First-principles data

We ran HSE06 on the (100) surface of Mg2Cd2ZnS5 (Imm2) (4.0 Å film) and found that its theoretical band gap Eg is 3.6 eV.

When the (101̄0) surface of 3R-copper gallium oxide (5.1 Å film) is calculated with HISS+SOC, the theoretical band gap Eg is 0.6 eV. In experiments on bulk CuGaO2 (R-3m), the band gap is 2.55 eV (powder, optical absorption).

We ran optB88-vdW on the (001) surface of In₆Ir₄Sr (I4̄2m, tetragonal) (5.0 Å film) and found that its theoretical band gap Eg is 0.0 eV.

When the (001) surface of Mo₂V₆Nb (C2/m, monoclinic) (8.7 Å film) is calculated with r²SCAN, the theoretical band gap Eg is 0.0 eV.

When an atomically thin sheet of PtHfSe₃Te (Cm, monoclinic) (2 layers) is calculated with HISS, the theoretical band gap Eg is 0.4 eV.

We ran HSE06 on the (101̄0) surface of AlIn₅As₆ (P31m, trigonal) (19.1 Å film) and found that its theoretical band gap Eg is 1.2 eV.

When the (112̄0) surface of YLi₂O₆I (R3̄, rhombohedral) (7.7 Å film) is calculated with HSE06, the theoretical band gap Eg is 2.7 eV.

We ran HISS+SOC on Zn₃Hg₂S₅ (Imm2, orthorhombic) and found that its theoretical band gap Eg is 2.1 eV.

When GaZn₂Ag₈ (C2/m, monoclinic) is calculated with HSE06, the theoretical band gap Eg is 0.0 eV.

We ran r²SCAN on the (110) surface of AuV₂S₄ (Imm2, orthorhombic) (6.1 Å film) and found that its theoretical band gap Eg is 0.0 eV.

We ran HSE06 on the (100) surface of FeLiCl₄ (I4̄, tetragonal) (11.1 Å film) and found that its theoretical band gap Eg is 3.2 eV.

When Zn₄SSeTe₂ (I4̄2m, tetragonal) is calculated with M05-2X, the theoretical band gap Eg is 4.2 eV.

When the (100) surface of Ga₃InN₄ (I4̄2m, tetragonal) (6.9 Å film) is calculated with HISS, the theoretical band gap Eg is 1.2 eV. In experiments on Ga3InN4 (alloy, P63mc), the band gap is 2.55 eV (film, 105 nm, 295 K, optical transmission).

We ran LDA on Ca₂KRbSb₂ (P4mm, tetragonal) and found that its theoretical band gap Eg is 1.3 eV.

When Si₅Ge₃SnC (Cm, monoclinic) is calculated with PBEsol, the theoretical band gap Eg is 0.0 eV.

We ran HSE06 on the (101̄0) surface of In₄Ag₂PdLa (R3̄m, rhombohedral) (5.4 Å film) and found that its theoretical band gap Eg is 0.0 eV.

We ran HISS on the (001) surface of Bi₄Ti (C2/c, monoclinic) (9.0 Å film) and found that its theoretical band gap Eg is 0.0 eV.

We ran HSE06 on the (101̄0) surface of EuMg₂ (P6₃/mmc, hexagonal) (16.2 Å film) and found that its theoretical band gap Eg is 0.0 eV.

We ran r²SCAN on Al₈Cr (I4/mmm, tetragonal) and found that its theoretical band gap Eg is 0.0 eV.

When the (110) surface of Cu₇Ag₂ (I4/mmm, tetragonal) (5.8 Å film) is calculated with r²SCAN, the theoretical band gap Eg is 0.0 eV.

We ran HSE06 on Cu₃Pt₄Co (P1, triclinic) and found that its theoretical band gap Eg is 0.0 eV.

When MgSn3O4 (I4mm) is calculated with HSEsol, the theoretical band gap Eg is 1.6 eV.

We ran HSE06 on V₆GeAs (Pm3̄, cubic) and found that its theoretical band gap Eg is 0.0 eV.

When the (101̄0) surface of La₃CSb (P6₃/mmc, hexagonal) (6.0 Å film) is calculated with PBEsol, the theoretical band gap Eg is 0.0 eV.